First-principles data

## C$_4$V$_3$W (Amm2, No. 38)
hybrid DFT (HSE06) results
average volume per atom: 11.5 Å3/atom

## cubic lutetium dihydride
hybrid DFT (HSE06) results
average volume per atom: 10.6 Å3/atom
measured: volume 10.62 Å³/atom (diffraction)

## Au$_2$Cs$_3$P$_2$Rb (Pm, No. 6), +3% biaxial strain in the (001) plane
r2SCAN-L results
average volume per atom: 34.9 Å3/atom

## SO2 (P212121), at 4 GPa
rVV10 results
average volume per atom: 14.0 Å3/atom
measured: SO2 (Aea2) at ambient pressure: volume 18.45 Å³/atom (143 K, diffraction)

## F$_2$LaLu$_3$N$_2$Se$_2$ (Cm, No. 8), -0.5% biaxial strain in the (010) plane
DFT (r2SCAN) results
average volume per atom: 18.8 Å3/atom

## MoRu$_6$W (P$\bar{6}$m2, No. 187)
r2SCAN+D3(BJ)+SOC results
average volume per atom: 13.9 Å3/atom

## CaSrF2 (R-3m)
DFT (r2SCAN) results
average volume per atom: 22.3 Å3/atom

## AgBiOSe (P4/nmm, No. 129), +3% biaxial strain in the (110) plane
DFT (PBEsol) results
average volume per atom: 19.2 Å3/atom

## ScBi3Se4Te2 (Cm)
rVV10 results
average volume per atom: 30.9 Å3/atom

## Nb6Cr (C2/m), +1% uniaxial strain along [100]
SevenNet-l3i5 (machine-learned potential) results
average volume per atom: 17.6 Å3/atom

## half-Heusler HfPdSn, -1.2% biaxial strain in the (111) plane
PET-OMat-S (machine-learned potential) results
average volume per atom: 21.1 Å3/atom
measured: unstrained HfPdSn (F-43m): volume 20.83 Å³/atom (diffraction)

## Ag$_4$AuCu (C2/m, No. 12)
PET-MAD-S 1.6 (machine-learned potential) results
average volume per atom: 16.5 Å3/atom

## GaIn$_4$P$_3$Sb$_2$ (R3m, No. 160), at 8 GPa
MACE-MPA-0 (machine-learned potential) results
average volume per atom: 25.8 Å3/atom

## cubic potassium tantalate, -2% uniaxial strain along [111]
rev-vdW-DF2 results
average volume per atom: 12.6 Å3/atom
measured: unstrained KTaO3 (Pm-3m): volume 12.69 Å³/atom (298 K, diffraction)

## ScAlN2 (P-4m2), -2% biaxial strain in the (001) plane
SCAN results
average volume per atom: 12.2 Å3/atom

## As$_2$H$_2$K$_3$RbZn$_2$ (Pm, No. 6), -1.2% uniaxial strain along [001]
DFT (PBEsol) results
average volume per atom: 25.6 Å3/atom

## η-manganese(II) nitride (I4/mmm, No. 139), +3% biaxial strain in the (001) plane
DFT (r2SCAN) results
average volume per atom: 11.1 Å3/atom

## Al$_4$As$_4$InSb (R3m, No. 160)
PET-OMAD-S (machine-learned potential) results
average volume per atom: 25.1 Å3/atom

## ZrTa3C4 (I4/mmm)
r2SCAN+D3(BJ)-ATM results
average volume per atom: 11.4 Å3/atom

## Ce$_2$H$_4$Te (R$\bar{3}$m, No. 166)
hybrid DFT (HSE06) results
average volume per atom: 15.9 Å3/atom

## half-Heusler HfIrBi (F-43m)
DFT (LDA) results
average volume per atom: 21.1 Å3/atom

## WPt2Ni (P4/mmm)
DFT (PBEsol) results
average volume per atom: 14.0 Å3/atom

## BiSbSeTe$_2$ (P2/m, No. 10)
r2SCAN+D3(BJ) results
average volume per atom: 32.0 Å3/atom

## CN$_4$Ta$_3$V$_2$ (P$\bar{6}$m2, No. 187)
DFT (PBEsol) results
average volume per atom: 9.9 Å3/atom